First-principles data

Q: What does PBEsol give for orthorhombic PtSi?
A: The θ_D from the mean sound velocity is 335.8 K.

Task: estimate the PBEsol result for β-Li3N.
Answer: θ_D from the mean sound velocity 860.4 K
Measurements on Li3N (alpha, hexagonal, P6/mmm) find a Debye temperature of 670 K (single crystal, calorimetric, heat-pulse relaxation calorimetry).

Task: estimate the r²SCAN result for LiAuGe (P6_3/mmc).
Answer: θ_D from the mean sound velocity 197.4 K

Task: estimate the PBEsol result for TaWMoRu (F-43m).
Answer: θ_D from the mean sound velocity 379.9 K

Task: estimate the r²SCAN result for TaW2MoC4 (Pmm2).
Answer: θ_D from the mean sound velocity 629.9 K

Q: What does PBEsol give for HfZrCAs (P4/mmm)?
A: The θ_D from the mean sound velocity is 446.4 K.

Task: estimate the PBEsol result for SnSi5 (I-4m2).
Answer: θ_D from the mean sound velocity 463.6 K

Q: What does LDA give for Ag?
A: The θ_D from the mean sound velocity is 250.9 K.
When it is measured, the Debye temperature is 226 K (fcc, calorimetric, low-temperature limit).

Q: What does LDA give for LaSc3P4 (Pm-3m)?
A: The θ_D from the mean sound velocity is 456.2 K.

Q: What does r²SCAN give for HfNbN (P3m1)?
A: The θ_D from the mean sound velocity is 455.2 K.

Task: estimate the PBEsol result for CuAl (P6_3/mmc).
Answer: θ_D from the mean sound velocity 401.9 K

Q: What does PBEsol give for Rb3AgCl4 (Pm-3m)?
A: The θ_D from the mean sound velocity is 174.7 K.

Task: estimate the PBEsol result for rutile GeO2 (P4_2/mnm) (input structure in space group 58, Pnnm).
Answer: θ_D from the mean sound velocity 723.9 K
In the lab, GeO2 (P42/mnm) shows a Debye temperature of 870 K (tetragonal).

Task: estimate the PBEsol result for AuBaAs (P-6m2).
Answer: θ_D from the mean sound velocity 216.2 K

Q: What does PBEsol give for TlSe-type TlInS2 (I4/mcm)?
A: The θ_D from the mean sound velocity is 175.6 K.

Task: estimate the PBEsol result for stishovite (SiO2) (P42/mnm) (at 8 GPa).
Answer: θ_D from the mean sound velocity 1191 K
In the lab, SiO2 (stishovite, P42/mnm) at ambient pressure shows a Debye temperature of 1217 K (from elastic constants, from room-temperature mean sound velocity).

Task: estimate the PBEsol result for BaMg3S4 (Pm-3m).
Answer: θ_D from the mean sound velocity 403.9 K

Task: estimate the PBEsol result for ordered Nb0.5Ta0.5N (P-3m1).
Answer: θ_D from the mean sound velocity 629.7 K

Task: estimate the r²SCAN result for ordered Ta0.5Nb0.5C (P-4m2).
Answer: θ_D from the mean sound velocity 427.6 K

Q: What does PBEsol give for In3P2As (I-4m2)?
A: The θ_D from the mean sound velocity is 273.3 K.

Q: What does PBEsol give for wurtzite BeO (P = 6 GPa)?
A: The θ_D from the mean sound velocity is 1252 K.
As measured, BeO (P63mc) at ambient pressure has a Debye temperature of 1173 K (approximate).

Task: estimate the PBEsol result for wurtzite CdSe (P6_3mc).
Answer: θ_D from the mean sound velocity 178.8 K
As measured, it has a Debye temperature of 181 K.

Q: What does PBEsol give for calcite-type ScBO3 (R-3c)?
A: The θ_D from the mean sound velocity is 746.2 K.

Task: estimate the LDA result for ordered Sn0.5Ge0.25Si0.25 (P-4m2).
Answer: θ_D from the mean sound velocity 308.1 K

Task: estimate the PBEsol result for hydrophilite (CaCl2).
Answer: θ_D from the mean sound velocity 258.2 K

Q: What does PBEsol give for BaSe3 (P-421m)?
A: The θ_D from the mean sound velocity is 221.4 K.

Q: What does LDA give for Ba3CdO4 (Pm-3m)?
A: The θ_D from the mean sound velocity is 307.9 K.

Q: What does PBEsol give for HfZrN2 (R3m)?
A: The θ_D from the mean sound velocity is 427.6 K.

Task: estimate the PBEsol result for IrCu (P-6m2).
Answer: θ_D from the mean sound velocity 345.2 K

Q: What does PBEsol give for MgBeSe2 (P3m1)?
A: The θ_D from the mean sound velocity is 299.6 K.

Q: What does PBEsol give for Li3AgBr4 (Pm-3m)?
A: The θ_D from the mean sound velocity is 226.0 K.

Task: estimate the PBE result for ordered Sr0.75Ca0.25S (Pm-3m).
Answer: θ_D from the mean sound velocity 349.2 K and hole effective mass m_h* harmonically averaged over directions 0.512 mₑ